{"formula": "KAlS2", "sg": "I-4m2", "xc": "DFT-PBE", "net magnetic moment μ [μ_B/atom]": 0.00}
{"formula": "TlBiSeBr2", "sg": "P2_1/m", "xc": "rev-vdW-DF2", "net magnetic moment μ [μ_B/atom]": 0.00}
{"formula": "BiMnO3", "sg": "P4mm", "experimental value": "BiMnO3 (monoclinic distorted perovskite, C2/c): saturation moment per atom = 0.72 μB (ceramic, 5 K, magnetometry)", "xc": "r2SCAN+rVV10", "net magnetic moment μ [μ_B/atom]": 0.80}
{"formula": "LaYW2C3", "sg": "Cm", "xc": "DFT-r2SCAN", "net magnetic moment μ [μ_B/atom]": 0.00}
{"formula": "Cd2AuScTe4", "sg": "P-3m1", "xc": "DFT-r2SCAN", "net magnetic moment μ [μ_B/atom]": 0.00}
{"formula": "BaHf2O5", "sg": "Cmmm", "xc": "DFT-PBE", "net magnetic moment μ [μ_B/atom]": 0.00}
{"formula": "SrRu3Rh3As4", "sg": "P-6m2", "xc": "DFT-PBE", "net magnetic moment μ [μ_B/atom]": 0.00}
{"formula": "GdRhSb", "sg": "Pnma", "xc": "DFT-r2SCAN", "net magnetic moment μ [μ_B/atom]": 0.00}
{"formula": "AgMnTe2", "sg": "Fd-3m", "xc": "r2SCAN+rVV10", "net magnetic moment μ [μ_B/atom]": 1.00}
{"formula": "CsLu2Cu3Se5", "sg": "Cmcm", "xc": "DFT-r2SCAN", "net magnetic moment μ [μ_B/atom]": 0.00}
{"formula": "ErMoB3", "sg": "P2_1/m", "xc": "DFT-PBE", "remark": "4f moments left out", "net magnetic moment μ [μ_B/atom]": 0.00}
{"formula": "BrCl", "sg": "Cmcm", "xc": "HSEsol", "net magnetic moment μ [μ_B/atom]": 0.00}
{"formula": "CaTcO4", "sg": "I4_1/a", "xc": "DFT-r2SCAN", "net magnetic moment μ [μ_B/atom]": 0.00}
{"formula": "NaAlS2", "sg": "Pna21", "xc": "DFT-r2SCAN", "net magnetic moment μ [μ_B/atom]": 0.00}
{"formula": "K2NaGdF6", "sg": "Fm-3m", "xc": "DFT-r2SCAN", "net magnetic moment μ [μ_B/atom]": 0.70}
{"formula": "Ba3Tb8C4Cl14", "sg": "P-3", "xc": "r2SCAN+rVV10", "remark": "4f moments left out", "net magnetic moment μ [μ_B/atom]": 0.00}